DFT results

PbZrO4 (lead zirconium oxide) (#88) / DFT (r2SCAN) / average volume per atom: 12 Å³/atom
chalcopyrite BeSiP2 / DFT (r2SCAN) / lattice thermal conductivity along the a axis at 300 K from the Boltzmann transport equation with r2SCAN: 123.86 W/m-K / phonon thermal conductivity along b at 300 K from r²SCAN Boltzmann transport calculations: 123.86 W/m-K / c-axis κ_lat at 300 K from first-principles Boltzmann transport (r²SCAN): 131.07 W/m-K / thermal-conductivity-weighted median phonon mean free path at 300 K from r2SCAN BTE calculations: 633.4 nm / average LTC at 300 K excluding isotope scattering, from r2SCAN Boltzmann transport calculations: 128.56 W/m-K / four-phonon contribution to the total scattering rate of heat-carrying phonons at 300 K (BTE, r2SCAN): 5.2 %
Co3Ge (cobalt germanide) (#194) / DFT (r2SCAN) (remark: the magnetic order is undecided) / net magnetic moment μ: 1.1 μ_B/atom
Ga2SbSe4 (#126) / DD-RSH-CAM with spin-orbit coupling / computed band gap E_g: 2.5 eV
orthorhombic LaInO3 / r²SCAN+rVV10 with independent particles and HSE06's gap, at long wavelengths / Δn(ω→0) in the IPA: 0.030 / n(0) (IPA): 2.05
Zn2Sn2AsP3 (#5) / DFT (r2SCAN) / net magnetic moment μ: 0.0 μ_B/atom
ScTi3N4 (scandium titanium nitride) (#221) / anisotropic Eliashberg theory in r²SCAN / superconducting transition temperature from anisotropic Eliashberg theory with the r2SCAN functional: 8.9 K
Ta-Cr-Al compound Ta3Cr8Al (#156) / DFT (r2SCAN) / average volume per atom: 13 Å³/atom
CsCl-type ScZn / DFT (r2SCAN) / modulus of elasticity in shear: 51 GPa / E: 127 GPa
pyrite-type CdO2 / DFT (r2SCAN) / bulk modulus K: 126 GPa
GeS2(1 1 0) (#227) / DFT (r2SCAN) / surface energy γ: 0.3 J/m²
TaBSe (#63) / DFT (r2SCAN) / E_form: -0.5 eV/atom
CuMnBr4 (copper manganese bromide) (#82) / DFT (r2SCAN) / computed band gap E_g: 0.5 eV
Li2EuSiS4(1 0 1) (#121) / DFT (r2SCAN) / surface energy γ: 0.6 J/m²
Sc-Fe-Ga compound ScFe6Ga6 (#71) / r²SCAN+DMFT at 600 K with a fixed double counting / DMFT-calculated visible light transmission (VLT) through a 10 nm metal layer: 23 % / paramagnetic gap from the DMFT optics calculation: 0.0 eV / ∫σ_DMFT(ω)dω/∫σ_band(ω)dω for ħω below 0.5 eV: 67 % / DMFT absorption coefficient at 5000 nm: 25.5 per μm / DMFT-calculated reflectivity R at λ = 5000 nm: 81 % / solar-weighted absorptance of a smooth, flat surface from dynamical mean-field theory: 42.4 %
TlTeF5 (Pnma) / r²SCAN+rVV10 / computed band gap E_g: 4.9 eV
BaPb3Te4 (R-3m) / r²SCAN+rVV10 / bulk modulus K: 41 GPa
HfTi2N3 (hafnium titanium nitride) (#164) / DFT (r2SCAN) / net magnetic moment μ: 0.0 μ_B/atom
Li2SrGeTe4 (#121) / DFT (r2SCAN) / bulk modulus K: 28 GPa
monoclinic HfO2 / hybrid DFT (HSE06) / net magnetic moment μ: 0.0 μ_B/atom
hexagonal MgB2 / DFT (PBEsol) / E_form: -0.1 eV/atom [measured: formation enthalpy -55.66 kJ/mol (calorimetry)]
Cs2Na2B10O17(1 1 0) (#15) / DFT (r2SCAN) / surface energy γ: 0.5 J/m²
NbOsB (niobium osmium boride) (#55), (1 2 0) surface plane / DFT (r2SCAN) / surface energy γ: 3.3 J/m²
CaAg2Se2 (calcium silver selenide) (#164) / an optimally tuned hybrid (PBE-based) / tuned short-range exact-exchange mixing parameter: 31.2 % / Wannier spread Ω of the orbital used for tuning: 2.62 Å²
AcAsO (#17) / DFT (r2SCAN) / modulus of elasticity in shear: 28 GPa / E: 73 GPa
Mg2ScCr3S8 (magnesium scandium chromium sulfide) (#166) / r²SCAN+rVV10, quasi-harmonic to first order / r2SCAN-calculated average linear thermal expansivity at T = 300 K: 6.6 ×10⁻⁶ K⁻¹ / r2SCAN average linear TEC in the range 300–1000 K: 7.6 ×10⁻⁶ K⁻¹ / mode-averaged Grüneisen parameter at 300 K calculated with the r²SCAN functional: 0.89 / isochoric temperature derivative of pressure at 300 K from r2SCAN: 1.67 MPa/K
olivine-type Ca2GeO4 / DFT (r2SCAN) (remark: without LO-TO splitting) / maximum zone-center phonon frequency (no LO-TO splitting): 743 cm^-1
BeGeP2 (I-42d), (102) surface / DFT (r2SCAN) / surface energy γ: 1.2 J/m²
K5AsS4Br2 (#38) / r²SCAN with independent particles and HSE06's gap / V-number: 22.7 / variation of the optical absorption onset with polarisation: 0.25 eV / high-frequency dielectric constant ε_∞ in the independent-particle approximation: 3.16 / photovoltaic efficiency limit for an absorber thickness of 500 nm: 0.4 % / α(589 nm): 0.00 per μm
Al4CO4 (Cmc21) / r²SCAN+rVV10 / modulus of elasticity in shear: 72 GPa / E: 185 GPa
CdGa4Sb4S (#160) / HSE06+D3 / average volume per atom: 27 Å³/atom
BaHo2PdO5 (barium holmium palladium oxide) (#127) / DFT (r2SCAN) / E_form: -3.0 eV/atom